Ag-In-Sn compound AgInSn (No. 160)
functional: r2SCAN
formation energy per atom: 0.13 eV atom⁻¹

La-Co-Ag compound La2CoAg (No. 11)
functional: MS-PBEl
near-Fermi-level density of states (DOS, window half-width ≈ 0.2 eV): 0.713 states/eV per atom

RuSe4 (ruthenium selenide) (No. 12)
functional: PBEsol
formation energy per atom: -0.19 eV atom⁻¹

Pb4SnSe2Te3 (No. 44), (010) in-plane biaxial strain of +3%
functional: PBEsol
conduction-band effective mass: 0.13 mₑ

Ga6NP4As (No. 156)
functional: GFN1-xTB (tight binding)
mean atomic volume: 21.2 Å^3/atom

scheelite NdNbO4
functional: PBEsol
mean atomic volume: 13.0 Å^3/atom
measured: volume = 13.63 Å³/atom (diffraction)

CoFe3N4 (cobalt iron nitride) (No. 38)
functional: r2SCAN
D_calc: 6.289 g/cc
⟨dNN⟩: 1.809 Å

Hf-Mn-Ag compound Hf3Mn2Ag (No. 123), at a pressure of 5 GPa
functional: HSEsol
near-Fermi-level density of states (DOS, window half-width ≈ 0.2 eV): 0.364 states/eV per atom

YScSb (yttrium scandium antimonide) (No. 129)
functional: PBEsol+SOC
near-Fermi-level density of states (DOS, window half-width ≈ 0.2 eV): 0.890 states/eV per atom

Ni-Cu compound Ni4Cu3 (No. 139), (001) in-plane biaxial strain of -0.75%
functional: MACE-MPA-0 (machine-learned potential)
mean atomic volume: 11.3 Å^3/atom

Ca-Ir-Ga-Sn compound CaIrGaSn (No. 36), at a pressure of 2 GPa
functional: r2SCAN
mean atomic volume: 20.1 Å^3/atom

Ba2Cu2HfS5 (C2/m)
functional: DD-RSH-CAM+SOC
calculated Eg (direct): 1.653 eV

ZnAl4As4S (No. 160)
functional: PBEsol
mean atomic volume: 22.2 Å^3/atom

CuAlSTe (No. 5)
functional: HSE06
calculated bandgap: 1.86 eV

Ta2Ru5 (R-3m)
functional: HSE06
near-Fermi-level density of states (DOS, window half-width ≈ 0.2 eV): 0.927 states/eV per atom

NbS (niobium sulfide) (No. 187), (0001) in-plane biaxial strain of +0.75%
functional: rSCAN
near-Fermi-level density of states (DOS, window half-width ≈ 0.2 eV): 0.619 states/eV per atom
⟨vF⟩: 5.604 10⁵ m/s

WSn3S2Se6 (No. 156)
functional: LDA
near-Fermi-level density of states (DOS, window half-width ≈ 0.4 eV): 0.260 states/eV per atom

Y3IrCuNiAl3 (No. 189)
functional: PBEsol
formation energy per atom: -0.64 eV atom⁻¹

ZnIrBr6 (zinc iridium bromide) (No. 143)
functional: r2SCAN
formation energy per atom: -0.62 eV atom⁻¹

La2AgAuO4 (P-1), +2% uniaxial strain along [010]
functional: r2SCAN
remark: doubtful
hole conductivity effective mass (directional harmonic mean): 0.846 mₑ

MoNbSeTe3 (No. 156)
functional: optB86b-vdW
near-Fermi-level density of states (DOS, window half-width ≈ 0.4 eV): 0.525 states/eV per atom
spin polarization around the Fermi energy: -2.82 %
maximum local spin moment: 0.281 μ_B

Ti4WCu3 (P4/mmm)
functional: MACE-MPA-0 (machine-learned potential)
bulk modulus B: 124 GPa

Li5PO (No. 123)
functional: MS2
conduction-band effective mass: 0.47 mₑ

MgAgInSe2S (No. 1), ordered, space group P1, 56% unlike pairs
functional: r2SCAN
mean atomic volume: 26.2 Å^3/atom

CsHSb2MoO9 (P21/c)
functional: r2SCAN
mean atomic volume: 16.3 Å^3/atom

Co-Pt compound CoPt (No. 164), keeping the CoNi lattice
functional: TASK
magnetization M: 1.05 μB per atom
measured: unstrained CoPt (P4/mmm): saturation moment per atom = 1.2 μB (magnetization)

KMoOsO6 (potassium molybdenum osmium oxide) (No. 162)
functional: r2SCAN
remark: doubtful
magnetization M: 0.09 μB per atom

NiSnN2 (nickel tin nitride) (No. 122)
functional: vdW-DF-C09
calculated bandgap: 0.00 eV

Li2In2Te3S (C2)
functional: PET-OMAD-S (machine-learned potential)
bulk modulus B: 28 GPa

skippenite (Bi2Se2Te)
functional: mBJ
hole conductivity effective mass (directional harmonic mean): 0.503 mₑ
median photon energy of the optical transitions: 2.644 eV

Cu5Al4 (I4/mmm)
functional: MACE-MPA-0 (machine-learned potential)
formation energy per atom: -0.17 eV atom⁻¹

YBiO4 (yttrium bismuth oxide) (No. 141)
functional: mBJ
conduction-band effective mass: 0.41 mₑ